First-principles data

W3V2Nb3 (space group Immm, No. 71); PET-MAD-S 1.6 (machine-learned potential) (remark: without LO-TO splitting); highest-frequency Γ mode without LO–TO splitting: 260 cm⁻¹
VLiNO (space group Pmmn, No. 59); PET-OMAD-S (machine-learned potential); minimum optical phonon frequency ω_min at the Γ point (imaginary modes negative): 188.0 cm⁻¹
TiTe2 (space group P63/mmc); vdW-DF3-opt1; volume per atom: 27 Å³ per atom; vs measured: TiTe2 (P-3m1): volume 26.76 Å³/atom (diffraction)
PdZr6Se2 (space group P-62m, No. 189), under an applied pressure of 15 GPa; DFT (r2SCAN); average DOS within approximately ±0.2 eV of the Fermi level: 0.479 states/eV per atom
Fe5Ir4 (space group I4/mmm), +3.6% shear strain between [110] and [001]; hybrid DFT (HSE06) (remark: not the ground state); net spin moment: 1.8 μ_B/atom
Ni5PdB2 (space group Immm, No. 71); HISS; average DOS within approximately ±0.2 eV of the Fermi level: 0.276 states/eV per atom
YCa3NP2 (space group Immm, No. 71), in the unit cell of Ca3LaNP2; DFT (r2SCAN); average nearest-neighbor distance: 2.584 Å; mean Y-site bond distance (CN = 2): 2.398 Å
CuAl8 (space group I4/mmm); HSE12s; bulk modulus B: 88 GPa
Sc4SiGeO10 (space group I-4m2, No. 119), shear strain of +4.5% between the [110] and [001] directions; DFT (PBEsol); total energy per atom referenced to zero strain: 6.720 meV per atom; stress in shear: 3.753 GPa
HfSn3Se8 (space group P-3m1); r2SCAN+D3(BJ); ρ_calc: 6.175 g/cm³; average nearest-neighbor distance: 2.691 Å; a-axis length: 7.626 Å; cell parameter along the c axis: 6.228 Å; mean Hf-site bond distance (CN = 6): 2.687 Å
Ti4VS6Se4 (space group P3m1, No. 156), in the unit cell of VSn4S6Se4; hybrid DFT (HSE06); calculated band gap: 0.0 eV
AuPt4U (space group F-43m, No. 216); PBEsol+SOC; net spin moment: 0.2 μ_B/atom